Computed values

CaLiAs in Pnma / r2SCAN meta-GGA / E_f: -1.23 eV atom⁻¹
orthorhombic NiLuO3, double counting: following, kelvin: 300 / r²SCAN+DMFT at 300 K, paramagnetic / maximum persistent local magnetic moment along one axis in the paramagnetic state (DMFT): 1.60 μB / largest instantaneous local magnetic moment along one axis from DMFT: 1.74 μB
(001) WK2O4 surface in C2/m / r²SCAN+rVV10 / γ_surf: 0.34 J m-2
Na2SnSe3 in P21/c / HSE06 hybrid DFT / computed E_gap: 2.30 eV
L12 Ni3Fe in Pm-3m / r2SCAN meta-GGA / compression modulus: 211 GPa
(0001) Ga4HgAs4S surface in R3m / r²SCAN+rVV10 (remark: may be polar) / γ_surf: 0.93 J m-2
AlLa5Te4 in I4/m / r²SCAN+rVV10 / net magnetic moment μ: 0.00 μ_B/atom
V2Cu2O7 in Fdd2 / r2SCAN meta-GGA / maximum local moment m_max: 0.65 μB / spontaneous magnetization: 0.00 T / E(lowest non-FM order) − E(FM): -10 meV per magnetic atom [lab value: ordered moment 0.93 μB (for Cu, neutron diffraction)]
Nb3C2 in C2/m / r2SCAN meta-GGA / volume per atom: 13.1 Å^3/atom
(11-20) ferroelectric NbLiO3 surface in R3c / r2SCAN meta-GGA (remark: on (11−20), next to Nb and O) / r2SCAN E_act for surface dissociation of H2 (gas-phase initial state): 0.265 eV / H2 dissociation barrier relative to the adsorbed molecule at the r2SCAN level: 0.40 eV / TS energy for H2 bond scission calculated with the r2SCAN meta-GGA: 0.26 eV / E_ads(dissociated H2, adjacent fragments, r2SCAN): -0.12 eV
MnPt5 in Cmmm / r2SCAN meta-GGA / theoretical density: 18.90 g/cm³ / energy above the lowest-energy combination of other phases: -5 meV per atom / cohesive energy Ec: 5.61 eV atom⁻¹ / electronic DOS g(EF): 0.79 per eV per atom
Y16PdAl15O48 in P-1 / r²SCAN0 / volume per atom: 10.1 Å^3/atom
Sn2Ge4Te7 in R-3m / r²SCAN+rVV10 / compression modulus: 36 GPa
K2ZrO3 in Pnma / r2SCAN meta-GGA / modulus of rigidity: 25 GPa / Young's modulus E: 64 GPa
NiSiO3 in R-3 / r²SCAN+U+rVV10 / modulus of rigidity: 134 GPa / Young's modulus E: 340 GPa
BaLa2Fe2O7 in I4/mmm / r2SCAN meta-GGA / E_f: -2.83 eV atom⁻¹
Ti2PtN in Cmcm / r²SCAN, Reuss's bound at 300 K / r2SCAN-calculated K_Reuss at 300 K: 219.2 GPa
In31PtS32 in P1 / r2SCAN meta-GGA (remark: the magnetic order is undecided) / net magnetic moment μ: 0.02 μ_B/atom
SnHgAg2TeS3 in Cm, Cu interstitial (Cu(i)) / the study of a defect (r²SCAN+rVV10, against HSE06's band edges) / ΔEf of the defect at midgap under optimal growth conditions for its formation: 0.60 eV / interstitial formation energy at mid-gap (elemental reference): 0.24 eV
K2Hg2NiBr8 in C2/m / r²SCAN+rVV10 / modulus of rigidity: 9 GPa / Young's modulus E: 23 GPa
SnCdAsP in I2_12_12_1 / r2SCAN meta-GGA / volume per atom: 26.9 Å^3/atom
YCu3Te3 in R-3 / r²SCAN+rVV10 / E_f: -0.60 eV atom⁻¹
(11-21) Yb3Ge5 surface in P-62m / r2SCAN meta-GGA / NH3 adsorption energy ΔE_ads in the molecular state from r2SCAN: -0.99 eV
(010) HgIBr surface in Cmc2_1 / r²SCAN+rVV10 / γ_surf: 0.24 J m-2